DFT results

Task: estimate the Quantum ESPRESSO (PBE, equivalent core) result for the F-Si(NH)-Si-NH2 dimer (applied strain: +1%).
Answer: shift in 2p binding energy of the Si atom on the right 0.48 eV

Q: What does the study of doping limits (r2SCAN+rVV10, against HSE06's band edges) give for trigonal BaMg2Sb2 (No. 164)?
A: The p-type Fermi level limit above Ev is -0.14 eV and the depth of the n-type pinning level below the bottom of the conduction band is -0.55 eV.

Q: What does r2SCAN give for rhombohedral KLaSe2 (No. 166)?
A: The net magnetic moment μ is 0.0 Bohr magnetons per atom.

Task: estimate the PBEsol result for tetragonal SmCu2Si2 (No. 139) (remark: 4f moments left out).
Answer: net magnetic moment μ 0.0 Bohr magnetons per atom

Task: estimate the VASP (PBEsol with hybrid band edges) result for 50% GaSb-alloyed GaAs:Zn (N_Zn = 10^17.5 cm⁻³, T_growth = 550 °C, anion share = 0.3).
Answer: log10 hole carrier concentration (cm-3) 17.46, log10 of the solubility limit in cm⁻³ 19.58 and solute supersaturation Δμ -0.699 eV

Q: What does our DFT code (PBE-D3) give for GeH2(OMe)(NH2), 200 °C?
A: The TS energy on the oxide surface is 0.05 eV, the reaction energy on oxide is -0.31 eV, the log10 selectivity towards oxide is 5.48 and the base-10 logarithm of the exposure in Pa·s needed to coat the hole is 2.36.

Q: What does PBE give for antiperovskite La3InC?
A: The density ρ is 6.25 g/cc, the decomposition energy (negative if stable) is -34 meV per atom, the cohesive energy (E_coh) is 4.90 eV atom⁻¹ and the Fermi-level density of states is 0.73 per eV per atom.

Q: What does r2SCAN give for Tl2SrTa2O7 (I4/mmm)?
A: The mean atomic volume is 15 A^3/atom.

Task: estimate the r2SCAN result for CsCl-type YIn.
Answer: net magnetic moment μ 0.0 Bohr magnetons per atom

Q: What does r2SCAN give for the (30-31) facet of hexagonal SrPd5 (No. 191)?
A: The work function φ is 4.0 eV.

Q: What does r2SCAN give for cubic LaHoAl4 (No. 216)?
A: The density ρ is 5.40 g/cc, the decomposition energy (negative if stable) is 32 meV per atom and the Fermi-level density of states is 0.82 per eV per atom.

Q: What does VASP (PBE, rigid bands) give for CN|Ge1Si1|Br at −2.5% strain with 20×10¹² holes per cm²?
A: The bandgap Stark shift is 54 meV.

Task: estimate the r2SCAN result for orthorhombic LaPdGa2 (No. 63).
Answer: ΔHf -0.8 eV atom⁻¹

Q: What does HSE06 give for orthorhombic CsCuThTe3 (No. 63)?
A: The calculated energy band gap is 1.7 eV.

Task: estimate the r2SCAN+rVV10 result for monoclinic Li3LuI6 (No. 5).
Answer: mean atomic volume 34 A^3/atom

Task: estimate the VASP (PBEsol with hybrid band edges) result for 800 °C-grown Si_(1−x)Ge_x:Ga (x = 18%, Ga concentration 10^20 cm⁻³).
Answer: log10 hole carrier concentration (cm-3) 20.00, log10 of the solubility limit in cm⁻³ 19.54 and solute supersaturation Δμ 0.207 eV

Q: What does r2SCAN give for the (001) facet of tetragonal PdPt4SnP (No. 123)?
A: The work function φ is 5.6 eV.

Task: estimate the r2SCAN result for AcThB2C2 (C2/m).
Answer: ΔHf -0.4 eV atom⁻¹

Q: What does r2SCAN+rVV10 give for hexagonal CsCdPO4 (cesium cadmium orthophosphate) (No. 173)?
A: The mean atomic volume is 18 A^3/atom.
As measured, CsCdPO4 (P21) has a volume of 17.27 Å³/atom (100 K, diffraction).

Q: What does VASP (PBE, half hole) give for the −1%-strained H2N–Si(NH)–Si–H dimer configuration?
A: The N 1s core-level shift is 0.25 eV, the shift in 2p binding energy of the Si atom on the left is 0.89 eV and the shift in 2p binding energy of the Si atom on the right is 0.14 eV.

Task: estimate the r2SCAN result for tetragonal BaCo2GeSi (No. 107).
Answer: density ρ 6.18 g/cc, decomposition energy (negative if stable) 115 meV per atom, cohesive energy (E_coh) 4.37 eV atom⁻¹ and Fermi-level density of states 0.29 per eV per atom

Task: estimate the r2SCAN result for rhombohedral ordered Ba0.5Ca0.5O (No. 166).
Answer: mean atomic volume 17 A^3/atom

Task: estimate the r2SCAN result for orthorhombic PtGa3 (No. 63).
Answer: density ρ 10.07 g/cc, decomposition energy (negative if stable) 26 meV per atom, cohesive energy (E_coh) 4.00 eV atom⁻¹ and Fermi-level density of states 0.24 per eV per atom

Q: What does r2SCAN give for orthorhombic Nb3NiSi3 (No. 71)?
A: The decomposition energy (negative if stable) is 33 meV per atom and the Fermi-level density of states is 0.28 per eV per atom.